Calculated properties

Experiment gives unstrained TiSi2 (Fddd) a volume of 14.14 Å³/atom (diffraction). At the PBEsol level, C49 TiSi₂ (Cmcm) (+2% biaxial strain in the (100) plane) shows a volume of 14 Å³ per atom. At the HISS+SOC level, InSrRb₂ (P4/mmm) shows a volume of 58 Å³ per atom. In the lab, AgPt3 (Pm-3m) shows a volume of 14.83 Å³/atom (diffraction). According to PBEsol, AgPt3 (Pmmm) has a volume of 15 Å³ per atom. According to AM05, AlInPSb (Pmm2) has a volume of 27 Å³ per atom. According to PBEsol, Rh₇Ti (Fm3̄m) has a volume of 14 Å³ per atom. At the PET-OMat-S (machine-learned potential) level, CuLiS (P6̄m2) shows a volume of 16 Å³ per atom. At the PBEsol level, PdMg₃Ca₂ (R3̄m) shows a volume of 24 Å³ per atom. Experimentally, unstrained AlAgO2 (Pna21) has a volume of 12.73 Å³/atom (diffraction). According to r2SCAN, β-AlAgO₂ (-2.4% biaxial strain in the (001) plane) has a volume of 12 Å³ per atom. According to r2SCAN, Ag₃Pd₄ (I4/mmm) has a volume of 16 Å³ per atom. At the r2SCAN level, TcBaN₃ (Cmcm) shows a volume of 16 Å³ per atom. At the PBEsol level, YLaO₃ (P6̄m2) shows a volume of 20 Å³ per atom. Experiment gives SnRhNb (F-43m) a volume of 19.21 Å³/atom (diffraction). At the SCAN level, SnRhNb (F4̄3m) shows a volume of 19 Å³ per atom.